At the r2SCAN level, SnZn3Ti2 (space group Cmmm) shows a volume of 16.3 Å³/atom. According to r2SCAN, CrTcO4 (space group I41md) has a volume of 10.3 Å³/atom. At the r2SCAN+U level, SnIn4Fe6MnO18 (space group P312) shows a volume of 11.7 Å³/atom. According to r2SCAN+rVV10, ZnHgAs4 (space group P41) has a volume of 24.8 Å³/atom. According to r2SCAN, LiMgCr6GaC3 (space group P2/m) has a volume of 12.2 Å³/atom. According to r2SCAN, Pd6Ni3Te (space group C2/m) has a volume of 14.4 Å³/atom. According to r2SCAN, Ta4NiN3 (space group P63/mmc) has a volume of 11.8 Å³/atom. At the r2SCAN+rVV10 level, Sb3S4 (space group P21/m) shows a volume of 25.7 Å³/atom. At the r2SCAN+U+rVV10 level, MnF3 (space group I41/a) shows a volume of 17.4 Å³/atom. In experiments on MnF3 (C2/c), the volume is 12.55 Å³/atom (diffraction). According to r2SCAN+rVV10, ZnAuPtY (space group F-43m) has a volume of 18.4 Å³/atom. At the r2SCAN level, ZnPdNa (space group Imma) shows a volume of 17.4 Å³/atom. At the r2SCAN level, PdFeW2 (space group P-1) shows a volume of 14.8 Å³/atom.